With BEEF-vdW, we obtain for Ag₃CuS₂ (I4₁/amd) a lattice constant a of 9.026 Å and a lattice constant c of 11.840 Å. Experimentally, it has a = 8.633, c = 11.743 Å (jalpaite).
With QSGW with the vertex, we obtain for SnGeS₃ (P2₁/c) (after r2SCAN+rVV10 structural relaxation) a computed band gap of 2.73 eV. When it is measured, the band gap is 2.23 eV.
Calculations on C15 GdFe₂ (Fd3̄m) with r²SCAN+D4 yield a volume of 16.6 Å³/atom.
Calculations on zinc-blende magnesium sulphide with optB86b-vdW yield a lattice constant a of 5.670 Å. In the lab, it shows a = 5.62 Å (zincblende).
Calculations on chalcopyrite silver aluminum diselenide with DFT (PBEsol) yield a volume of 24.1 Å³/atom. In the lab, it shows a volume of 23.83 Å³/atom (diffraction).
Calculations on beta-NaFeO2-type lithium gallium sulfide with BEEF-vdW yield a lattice constant a of 6.612 Å, a lattice constant b of 7.910 Å and a lattice constant c of 6.311 Å. Experiment gives LiGaS2 (Pna21) a = 6.516, b = 7.864, c = 6.221 Å (powder X-ray diffraction, on the paper's own axes).
With HSEsol, we obtain for cubic boron monoarsenide a TO phonon at Γ of 726 cm⁻¹. In the lab, BAs (F-43m) shows a zone-centre TO phonon of 704 cm⁻¹ (zincblende, 11B-dominated mode in natural-isotope BAs, no LO-TO splitting observed, Raman spectroscopy).
With r²SCAN+D3, we obtain for Li₂In₂SiS₆ (Cc) a computed least direct gap of 2.64 eV. Experimentally, it has a band gap of 3.61 eV (powder).
With RPBE, we obtain for NaCl-type cerium monosulfide a bulk modulus of 67 GPa. In experiments on it, the bulk modulus is 82 GPa (powder, isothermal, static compression).
Calculations on Cs₂MgGe₃Se₈ (P2₁2₁2₁) with PBE+D3 yield a formation energy of -0.71 eV/atom.
With r²SCAN-L, we obtain for magnesium dibromide (P3̄m1) a computed least direct gap of 5.04 eV. Experimentally, it has a band gap of 8.2 eV.
Calculations on half-Heusler HfPdSn (F4̄3m) with BLYP yield a lattice constant a of 6.459 Å. When it is measured, a = 6.299 Å (diffraction).